Ba₂CuIrO₆ (space group I4/m, No. 87) | r²SCAN+U | maximum magnetic moment on an individual atom: 1.10 Bohr magnetons | saturation magnetization: 0.00 T | energy by which FM order is favored over the best competing order: -14 meV per magnetic atom
Bi₃Ge₃O₁₁ (space group Pn3̄, No. 201) | DFT (r2SCAN) (remark: the magnetic order is undecided) | maximum magnetic moment on an individual atom: 0.06 Bohr magnetons | saturation magnetization: 0.03 T | magnitude of the spin polarisation P at the Fermi energy: 44 % | energy by which FM order is favored over the best competing order: 1 meV per magnetic atom
Sr3Ir2O7 (space group C2/c) | DFT (r2SCAN) | maximum magnetic moment on an individual atom: 0.35 Bohr magnetons | saturation magnetization: 0.00 T | energy by which FM order is favored over the best competing order: -4 meV per magnetic atom [measured: ordered moment 0.36 μB (monoclinic bilayer Ruddlesden-Popper, single crystal, for Ir, neutron diffraction)]
BaHf₃V₈O₂₄ (space group P1̄, No. 2) | hybrid DFT (HSE06) (remark: the magnetic order is undecided) | maximum magnetic moment on an individual atom: 0.71 Bohr magnetons | saturation magnetization: 0.14 T | energy by which FM order is favored over the best competing order: 0.0 meV per magnetic atom